Simulation summary

Within GGA-PBEsol, HfTi3AlN3 (P-6m2) (+1% uniaxial strain along [11-20]) is found to have a mean density of states in a window of roughly ±0.4 eV centred on EF of 0.289 states/eV per atom, a strain energy of 1.265 meV atom⁻¹ and a uniaxial tensile stress (negative in compression) of 3.457 GPa. HgSiBi2 (P3m1) was studied in PW91, where its calculated Eg equals 0.00 eV. TaZrSi2 (P21/m) (under uniaxial strain of -0.8% in the [001] direction) was studied in PET-OMAD-S (machine-learned potential), where its strain energy equals 0.698 meV atom⁻¹ and its uniaxial tensile stress (negative in compression) equals -1.762 GPa. SnZnO2 (P4/nmm) was studied in r²SCAN+rVV10, where its calculated minimum direct energy gap equals 1.173 eV. Within optB88-vdW, RbZn4As3 (P4/mmm) is found to have a G_VRH of 18.16 GPa, an E_VRH of 45.92 GPa, a C11 of 80.34 GPa, a C12 of 17.40 GPa, a C13 of 17.00 GPa and a C33 of 41.97 GPa. GaAlInN3 (Cm) was studied in PBEsol+D3 (remark: doubtful), where its hole effective mass mh* harmonically averaged over directions equals 0.432 m0. ordered Ge0.3Si0.7 (Cm) (uniaxial ε_[100] = +2.4%, ε⊥ = 0) was studied in GGA-PBE, where its avg. NN distance rNN equals 2.407 angstrom, its d_min(Si–first shell) equals 2.388 angstrom and its maximum distance from Si to its first-shell neighbors equals 2.470 angstrom. Within GGA-PBE, Li5In3O4 (Pm) is found to have a ΔEf of -1.22 eV/atom. Al5GaP3As3 (P3m1) was studied in GGA-PBEsol, where its average electron effective mass equals 0.33 m0. AsPN2Cl4 (Cm) was studied in PBE+D3(BJ), where its mass per unit volume equals 2.404 g/cm³, its avg. NN distance rNN equals 1.860 angstrom, its cell parameter a equals 6.661 angstrom, its lattice parameter b equals 11.49 angstrom, its lattice parameter c equals 4.975 angstrom and its angle between the a and c axes of the conventional cell equals 90.36 °. Ni4CuY (Cmmm) was studied in MACE-MPA-0 (machine-learned potential), where its lowest zone-centre optic mode frequency (negative when imaginary) equals 88.64 cm-1. Cs (Im-3m) was studied in GGA-PBE, where its cell volume per atom equals 116.6 A^3/atom. Experiment gives Cs (Im-3m) a volume of 110.45 Å³/atom (5 K, diffraction). Within LDA (VWN), NiFe (P4/mmm) (constrained to the FePd lattice) is found to have a net spin moment of 1.71 μB/atom. When unstrained Fe0.5Ni0.5 (alloy, Fm-3m) is measured, the saturation moment per atom is 1.69 μB (experimental value quoted from Swartzendruber et al.). Within r²SCAN, Ni2Hf3Si3 (Cmcm) is found to have a mean density of states in a window of roughly ±0.4 eV centred on EF of 0.445 states/eV per atom. SnTiSr2O6 (Fm-3m) (under uniaxial strain of -2.4% in the [110] direction) was studied in rigid-ion Morse (force field), where its cell volume per atom equals 12.6 A^3/atom. WPbBa2O6 (I4/m) was studied in GGA-PBEsol, where its hole effective mass mh* harmonically averaged over directions equals 0.399 m0. ordered GeS0.5Se0.5 (Pmn21) (under biaxial strain of -1.5% in the (010) plane) was studied in LDA, where its average electron effective mass equals 0.28 m0. Within rev-vdW-DF2, AsAl3B2N6 (P3m1) (at 3 GPa) is found to have a cell parameter a of 2.905 angstrom, a lattice parameter c of 15.34 angstrom, a mass per unit volume of 3.876 g/cm³, an avg. NN distance rNN of 1.730 angstrom, a d_min(B–first shell) of 1.513 angstrom and a maximum distance from B to its first-shell neighbors of 1.730 angstrom. Within MACE-MPA-0+D3(BJ) (machine-learned potential), Mo2K3Cl9 (P63/mmc) (biaxially strained by +3.6% in the (0001) plane, cell otherwise fixed) is found to have a strain energy of 7.882 meV atom⁻¹ and an average in-plane normal stress (+ tensile, − compressive) of 1.211 GPa. Within MACE-MPA-0 (machine-learned potential), Rb2NiTe2 (Immm) (+2% uniaxial strain along [010]) is found to have a strain energy of 1.081 meV atom⁻¹ and a uniaxial tensile stress (negative in compression) of 0.502 GPa. Within GGA-PBEsol, ZrTi2N3 (I4/mmm) is found to have a mean density of states in a window of roughly ±0.2 eV centred on EF of 0.373 states/eV per atom. Within GGA-PBEsol, ordered Ge0.625Si0.375 (P3m1) (under uniaxial strain of -1.2% in the [0001] direction) is found to have a cell volume per atom of 21.6 A^3/atom. Within PET-OMat-S (machine-learned potential), Al7Te10 (R32) (under biaxial strain of +1% in the (10-10) plane) is found to have a cell volume per atom of 34.7 A^3/atom. PtPdTe4 (P2/m) (+2% biaxial strain in the (001) plane, other dimensions held) was studied in PET-MAD-S 1.6 (machine-learned potential), where its strain energy equals 5.444 meV atom⁻¹ and its average in-plane normal stress (+ tensile, − compressive) equals 1.658 GPa.